At the mTASK level, a sheet of RaGa₂Br₆ (space group No. 146) (2L) (remark: doubtful) shows an ionization energy of 7.18 eV.

At the hybrid DFT (HSE06) level, the (110) surface of Fe₂HfF₈ (space group No. 121) (7.0-Å-thick slab) shows an ionization energy of 7.42 eV.

According to r2SCAN+D3(BJ)-ATM, Bi substituting for Se in a sheet of Sn2S3Se (1 in 6) (remark: doubtful) has an ionization energy of 6.18 eV.

According to DFT (r2SCAN), the (001) surface of ZrS2 (space group Fd-3m) (10.3 Å film) has an ionization energy of 6.12 eV. As measured, ZrS2 (P-3m1) has an ionisation energy of 6.9 eV (single crystal, (001) face, photoemission threshold).

At the HLE17 level, the (010) surface of BeZnTe₂ (space group No. 33) (8.2-Å-thick slab) shows an ionization energy of 6.83 eV.

At the DFT (r2SCAN) level, the (100) surface of Cs2MgCl4 (space group I4/mmm) (10.1 Å film) shows an ionization energy of 5.88 eV.

At the TASK level, the (100) surface of Al3B2As5 (space group I-4m2) (7.4 Å film) shows an ionization energy of 4.96 eV.

At the DFT (r2SCAN) level, the (110) surface of ordered Sn₀.₅Ge₀.₂₅Si₀.₂₅ (space group No. 122) (H-capped slab of thickness 4.3 Å) shows an ionization energy of 5.07 eV.

According to DFT (r2SCAN), the (11-20) surface of KGdS₂ (space group No. 166) (6.1-Å-thick slab) has an ionization energy of 4.31 eV.

According to DFT-PBEsol, the (10-10) surface of MgCd₃Zn₂S₆ (space group No. 157) (12.0-Å-thick slab) has an ionization energy of 6.18 eV.

According to hybrid DFT (HSE06), the (001) surface of Tl₂ReCl₂Br₄ (space group No. 12) (11.8-Å-thick slab) (remark: not the ground state) has an ionization energy of 6.74 eV.

At the hybrid DFT (HSE06) level, the (11-20) surface of ordered Mg₀.₂₅Cd₀.₅Hg₀.₂₅Te (space group No. 156) (4.6-Å-thick slab) shows an ionization energy of 6.05 eV.

According to rev-vdW-DF2, a sheet of ordered W₀.₅Mo₀.₅SeTe (space group No. 12) (1 monolayer) (remark: doubtful) has an ionization energy of 5.61 eV.

At the HISS level, the (110) surface of Ga2PSb (space group I-42d) (4.1 Å film) shows an ionization energy of 5.83 eV.

According to DFT-PBEsol, a sheet of copper(II) sulfate (CuSO₄) has an ionization energy of 7.07 eV.

According to hybrid DFT (HSE06), the (11-20) surface of ZnHfN2 (space group P3m1) (4.8 Å film) has an ionization energy of 4.72 eV.

According to DFT-PBEsol, the (010) surface of AuAsTe (space group No. 62) (9.0-Å-thick slab) has an ionization energy of 4.77 eV.

According to DFT (r2SCAN), the (10-10) surface of Zn₃S₂Se (space group No. 157) (11.5-Å-thick slab) has an ionization energy of 6.25 eV.

At the MGGAC level, the (11-20) surface of BaTlAs (space group No. 156) (6.9-Å-thick slab) shows an ionization energy of 3.48 eV.

According to SOGGA, the (11-20) surface of Cd₂SnS₂Se (space group No. 156) (7.9-Å-thick slab) has an ionization energy of 4.58 eV.

At the DFT (LDA) level, the (11-20) surface of KYO₂ (space group No. 194) (8.6-Å-thick slab) shows an ionization energy of 3.36 eV.

According to r2SCAN+D3(BJ), a sheet of Ta2W2S7Se (space group Cm) (1 layer) (remark: doubtful) has an ionization energy of 5.89 eV.

At the hybrid DFT (HSE06) level, the (10-10) surface of FrRb₂Br₃ (space group No. 164) (12.8-Å-thick slab) shows an ionization energy of 5.58 eV.

According to HISS, the (110) surface of ordered Sc₀.₅In₀.₂₅Al₀.₂₅N (space group No. 99) (6.7-Å-thick slab) has an ionization energy of 4.51 eV.

At the DFT (r2SCAN) level, the (100) surface of InGa3N4 (space group I-42m) (4.6 Å film) shows an ionization energy of 4.89 eV.

According to r2SCAN+D3(BJ), a sheet of PdSnSe₄ (space group No. 12) (2L) has an ionization energy of 5.85 eV.

At the hybrid DFT (HSE06) level, the (100) surface of Eu2CN2Cl2 (space group C2/m) (14.2 Å film) shows an ionization energy of 2.81 eV.

At the DFT (r2SCAN) level, the (10-10) surface of Ga₃N₂P (space group No. 157) (5.1-Å-thick slab) shows an ionization energy of 5.82 eV.

According to HSE06+D3(BJ), a sheet of TiSn₄S₈Se₂ (space group No. 12) (1 monolayer) has an ionization energy of 6.64 eV.

At the hybrid DFT (HSE06) level, the (010) surface of potassium tetrafluoromanganate(III) (KMnF₄) (space group No. 14) (3.8-Å-thick slab) shows an ionization energy of 8.65 eV.

At the hybrid DFT (HSE06) level, the (001) surface of InHBr (space group No. 12) (17.9-Å-thick slab) shows an ionization energy of 5.48 eV.

At the DFT (r2SCAN) level, the (100) surface of ordered Mg₀.₂Cd₀.₈S₀.₆Te₀.₄ (space group No. 119) (6.5-Å-thick slab) shows an ionization energy of 5.51 eV.